Simulation summary

We ran PBEsol+DMFT on MnFe4Co2Pt (I4/mmm) (on the lattice of MnFe4Co2Ni) and found that its maximum long-time d-shell magnetic moment in the paramagnetic phase is 2.434 μB and its maximum short-time (τ = 0) d-shell moment is 2.964 μB. When Zr₃S₂Se₂Te₂ (P3m1, trigonal) (P3m1 ordering, 26% unlike pairs) is calculated with r2SCAN+D3(BJ), the DOS near EF (about ±0.4 eV) is 0.394 states/eV per atom. When CBr₃F₃Ge (C2/m, monoclinic) (P = 2 GPa) is calculated with ωB97X, the calculated smallest valence-to-conduction band gap at the same k-point is 9.614 eV. When CsLaAs (Imm2, orthorhombic) is calculated with PBEsol, the DOS near EF (about ±0.2 eV) is 0.801 states/eV per atom. When Hf5Pt3 (P4/mmm) is calculated with PET-OMat-S (machine-learned potential), the G_VRH is 43.80 GPa, the VRH Young's modulus is 119.9 GPa, the elastic tensor component C11 is 220.4 GPa, the elastic tensor component C12 is 117.1 GPa, the elastic tensor component C13 is 133.1 GPa and the elastic tensor component C33 is 172.1 GPa. When AlAsSSe₃ (P1, triclinic) (-0.8% strain applied along the [010] axis) is calculated with r2SCAN, the V/N is 27.0 Å^3/atom. When paratellurite (TeO₂) (+1% strain applied along the [001] axis) is calculated with DD-r2SCANH, the calculated band gap is 4.73 eV. In the lab, unstrained TeO2 (P41212) shows a band gap of 3.58 eV (powder, 295 K, diffuse reflectance). We ran HSEsol on S (Cmcm) (at 4.5 GPa) and found that its calculated band gap is 1.36 eV. As measured, S (native sulfur, Fddd) at ambient pressure has a band gap of 2.6 eV (approximate). When Sc₃Cd₂In (P4/mmm, tetragonal) is calculated with PET-OMat-S (machine-learned potential), the V/N is 22.4 Å^3/atom. When Ni₃Sn₄ (C2/m, monoclinic) (-3.6% strain applied along the [100] axis) is calculated with SevenNet-l3i5 (machine-learned potential), the strain energy is 5.892 meV per atom and the uniaxial tensile stress (negative in compression) is -2.889 GPa. We ran LDA on KNaCdSnS₄ (I-4, tetragonal) (under +2.25% shear between [100] and [001]) and found that its calculated band gap is 1.80 eV. When SrCu₂O₂ (I4₁/amd, tetragonal) (+1.5% equibiaxial strain in (110), other strain components zero) is calculated with PBEsol, the calculated smallest valence-to-conduction band gap at the same k-point is 1.725 eV. In the lab, unstrained SrCu2O2 (I41/amd) shows a band gap of 3.3 eV. When Ac₂NOCl (P3m1, trigonal) is calculated with PBEsol, the formation energy from the elements is -2.42 eV atom⁻¹. When ordered Sr₀.₅Ca₀.₅SnO₃ (P4/mmm, tetragonal) is calculated with AM05 (remark: without LO-TO splitting), the maximum zone-center phonon frequency (no LO-TO splitting) is 814 1/cm. We ran r2SCAN on ordered PbNb₀.₅Ta₀.₅O₃ (P4/mmm, tetragonal) (P = 4 GPa) and found that its calculated band gap is 0.00 eV. We ran PBEsol on delta-TaN (Fm-3m, cubic) (remark: without LO-TO splitting) and found that its maximum zone-center phonon frequency (no LO-TO splitting) is 410 1/cm. When H₅NCl₂ (Imm2, orthorhombic) is calculated with PBEsol+D3, the calculated smallest valence-to-conduction band gap at the same k-point is 6.322 eV. We ran PET-OMAD-S (machine-learned potential) on Ti2Nb2CN (P3m1) and found that its elastic tensor component C44 is 24.28 GPa, its VRH Poisson's ratio is 0.382, its longitudinal wave velocity of the polycrystalline aggregate is 5.893 km/s, its transverse acoustic velocity vT in polycrystalline form is 2.576 km/s and its ΘD (elastic) is 367.6 K. We ran r2SCAN on AuCuBi₂O₂Se₂ (P-4m2, tetragonal) and found that its calculated smallest valence-to-conduction band gap at the same k-point is 0.643 eV. When CrAsSe (Pca21) (spins up-down-up-down) is calculated with M06-SX, the calculated band gap is 1.97 eV. We ran PBEsol+SOC on HfPo (Fm-3m, cubic) and found that its V/N is 26.5 Å^3/atom. Measurements on HfPo (P63/mmc) find a volume of 23.95 Å³/atom (diffraction). When YHgPb (P6₃mc, hexagonal) is calculated with MACE-MPA-0 (machine-learned potential) (remark: doubtful: it relaxed to a cell whose proportions differ from the given one's by over 8%), the formation energy from the elements is -0.29 eV atom⁻¹. We ran PBEsol on NaBi (P6₃/mmc, hexagonal) and found that its calculated band gap is 0.00 eV. Experiment gives NaBi (L1_0, P4/mmm) a band gap of 0 eV (a metal, no gap). When PdS (P6₃/mmc, hexagonal) (-2% (0001) biaxial strain) is calculated with r2SCAN, the V/N is 16.0 Å^3/atom. Experiment gives unstrained PdS (P42/m) a volume of 17.08 Å³/atom (diffraction).